First-principles data

| Compound | Space group | Case | measured | Theory | Remark | Lattice contribution to the thermal conductivity along b at 300 K (Boltzmann transport, ML interatomic potential) [W m⁻¹ K⁻¹] | κL along c at 300 K (MLIP-BTE) [W m⁻¹ K⁻¹] |
|---|---|---|---|---|---|---|---|
| RuAl₂ | I4/mmm, no. 139 | temperature: 300 | RuAl2 (Fddd): thermal conductivity = 13 W/(m K) (polycrystal, 89% dense, 295 K, total conductivity of a poor electrical conductor) | Boltzmann equation in PET-MAD, on a structure that the potential relaxed and DFT didn't | without scattering by electrons | 20.09 | 20.60 |
| Ni₄VO₅ | I4/m, no. 87 | temperature: 300 | - | Boltzmann equation in PET-OMat, on a structure that the potential relaxed and DFT didn't | without scattering by spins | 11.16 | 10.90 |
| HfTe₅ | Cmcm, no. 63 | temperature: 300 | thermal conductivity = 0.41 W/(m K) (single crystal, along b, 295 K, time-domain thermoreflectance) | Boltzmann equation in PET-MAD, on a structure that the potential relaxed and DFT didn't | without scattering by electrons | 0.26 | 1.45 |
| wurtzite InN | P6₃mc, no. 186 | temperature: 300 | thermal conductivity = 1 W/(cm K) (wurtzite, 300 K) | Boltzmann equation in PET-MAD, on a structure that the potential relaxed and DFT didn't | without scattering by electrons | 103.44 | 123.67 |